With GGA-PBEsol, we obtain for tetragonal hafnium titanate (#109) ([001] axis strained uniaxially by +2.4%) (remark: without LO-TO splitting) a highest phonon wavenumber at q = 0 (without LO–TO splitting) of 795 cm⁻¹.
With GGA-PBEsol, we obtain for trigonal In₂Al₄P₃As₃ (#156) (remark: without LO-TO splitting) a highest phonon wavenumber at q = 0 (without LO–TO splitting) of 448 cm⁻¹.
Calculations on tetragonal BaMgAsBr (#129) with PET-OMAD-S (machine-learned potential) (remark: without LO-TO splitting) yield a highest phonon wavenumber at q = 0 (without LO–TO splitting) of 267 cm⁻¹.
With PET-OMat-S (machine-learned potential), we obtain for orthorhombic In₂TlAl₂Sb₅ (#44) (at 1.5 GPa) (remark: without LO-TO splitting) a highest phonon wavenumber at q = 0 (without LO–TO splitting) of 306 cm⁻¹.
With r²SCAN, we obtain for rhombohedral Mn₂Ge₂STe₃ (#160) (remark: not the ground state; without LO-TO splitting) a highest phonon wavenumber at q = 0 (without LO–TO splitting) of 205 cm⁻¹.
With r²SCAN, we obtain for tetragonal NaAlGeO₄ (#82) (with the lattice vectors of NaGaGeO₄) (remark: without LO-TO splitting) a highest phonon wavenumber at q = 0 (without LO–TO splitting) of 887 cm⁻¹.
With r²SCAN, we obtain for tetragonal Ti₃Zn₂In (#123) (remark: without LO-TO splitting) a highest phonon wavenumber at q = 0 (without LO–TO splitting) of 243 cm⁻¹.
With r²SCAN, we obtain for trigonal SnTaAsO₆ (#149) (remark: without LO-TO splitting) a highest phonon wavenumber at q = 0 (without LO–TO splitting) of 778 cm⁻¹.
With r²SCAN, we obtain for monoclinic Y₃Bi₅O₄ (#5) (remark: without LO-TO splitting) a highest phonon wavenumber at q = 0 (without LO–TO splitting) of 684 cm⁻¹.
With GGA-PBEsol, we obtain for LaAsO4 (I41/amd) (on the lattice of InAsO4) (remark: without LO-TO splitting) a highest phonon wavenumber at q = 0 (without LO–TO splitting) of 1013 cm⁻¹.
With SevenNet-l3i5 (machine-learned potential), we obtain for tetragonal BaVO₂H (#123) (remark: without LO-TO splitting) a highest phonon wavenumber at q = 0 (without LO–TO splitting) of 470 cm⁻¹.
With PET-OMAD-S (machine-learned potential), we obtain for tetragonal NbW₅Mo₂ (#139) (remark: without LO-TO splitting) a highest phonon wavenumber at q = 0 (without LO–TO splitting) of 259 cm⁻¹.
With GGA-PBEsol, we obtain for tetragonal CsRbK₄Te₂H₂ (#139) (remark: without LO-TO splitting) a highest phonon wavenumber at q = 0 (without LO–TO splitting) of 861 cm⁻¹.
With MACE-MPA-0 (machine-learned potential), we obtain for tetragonal CaFe₂Al₃ (#123) ([110], [001] shear strain component = +2.25%) (remark: without LO-TO splitting) a highest phonon wavenumber at q = 0 (without LO–TO splitting) of 281 cm⁻¹.
Calculations on monoclinic SrCa₂In₂As₄ (#12) with GGA-PBEsol (remark: without LO-TO splitting) yield a highest phonon wavenumber at q = 0 (without LO–TO splitting) of 222 cm⁻¹.
With rVV10, we obtain for InSnO3 (P-31m) (remark: without LO-TO splitting) a highest phonon wavenumber at q = 0 (without LO–TO splitting) of 652 cm⁻¹.
With r²SCAN+D3(BJ), we obtain for Ta2MoVS8 (Pmm2) (remark: without LO-TO splitting) a highest phonon wavenumber at q = 0 (without LO–TO splitting) of 415 cm⁻¹.
Calculations on ScGaCO (R-3m) with r²SCAN (remark: without LO-TO splitting) yield a highest phonon wavenumber at q = 0 (without LO–TO splitting) of 663 cm⁻¹.
Calculations on orthorhombic CdHgSe₂ (#31) with r²SCAN (remark: without LO-TO splitting) yield a highest phonon wavenumber at q = 0 (without LO–TO splitting) of 184 cm⁻¹.
Calculations on orthorhombic KAlSeTe (#24) with PET-MAD-S 1.6 (machine-learned potential) (remark: without LO-TO splitting) yield a highest phonon wavenumber at q = 0 (without LO–TO splitting) of 367 cm⁻¹.
Calculations on Cu3Au2Sn (C2/m) (-3% biaxial strain in the (010) plane, other dimensions held) with r²SCAN (remark: without LO-TO splitting) yield a highest phonon wavenumber at q = 0 (without LO–TO splitting) of 214 cm⁻¹.
Calculations on orthorhombic In₄GaP₄Bi (#44) with GGA-PBEsol (remark: without LO-TO splitting) yield a highest phonon wavenumber at q = 0 (without LO–TO splitting) of 318 cm⁻¹.
With SG4, we obtain for tetragonal Pd₂PtAl (#123) (remark: without LO-TO splitting) a highest phonon wavenumber at q = 0 (without LO–TO splitting) of 339 cm⁻¹.
Calculations on VCr3B2 (Fmm2) with GGA-PBEsol (remark: without LO-TO splitting) yield a highest phonon wavenumber at q = 0 (without LO–TO splitting) of 682 cm⁻¹.
With r²SCAN, we obtain for tetragonal Ta₈Ir (#139) (remark: without LO-TO splitting) a highest phonon wavenumber at q = 0 (without LO–TO splitting) of 175 cm⁻¹.
Calculations on Zn6ZrO8 (Fm-3m) with r²SCAN (remark: without LO-TO splitting) yield a highest phonon wavenumber at q = 0 (without LO–TO splitting) of 645 cm⁻¹.
With PET-OMat-S (machine-learned potential), we obtain for Co4Ti3Ni (Im-3m) (remark: without LO-TO splitting) a highest phonon wavenumber at q = 0 (without LO–TO splitting) of 304 cm⁻¹.
With GGA-PBEsol, we obtain for tetragonal AgCuIn₂S₄ (#82) (at 4 GPa) (remark: without LO-TO splitting) a highest phonon wavenumber at q = 0 (without LO–TO splitting) of 340 cm⁻¹.
With SevenNet-0 (machine-learned potential), we obtain for cubic platinum monogermanide (#198) (remark: without LO-TO splitting) a highest phonon wavenumber at q = 0 (without LO–TO splitting) of 167 cm⁻¹.
Measurements on unstrained Zn2GeO4 (R-3) find a highest zone-centre phonon of 802 cm⁻¹ (micro-Raman). With HISS, we obtain for orthorhombic zinc orthogermanate (#74) (with the lattice vectors of Zn₂ZrO₄) (remark: without LO-TO splitting) a highest phonon wavenumber at q = 0 (without LO–TO splitting) of 643 cm⁻¹.
With MACE-MPA-0 (machine-learned potential), we obtain for Ga5Al2SbAs6 (R3m) (+3% uniaxial strain along [11-20], other dimensions held) (remark: without LO-TO splitting) a highest phonon wavenumber at q = 0 (without LO–TO splitting) of 323 cm⁻¹.
Calculations on orthorhombic NbVWSi₆ (#42) with GGA-PBEsol (remark: without LO-TO splitting) yield a highest phonon wavenumber at q = 0 (without LO–TO splitting) of 412 cm⁻¹.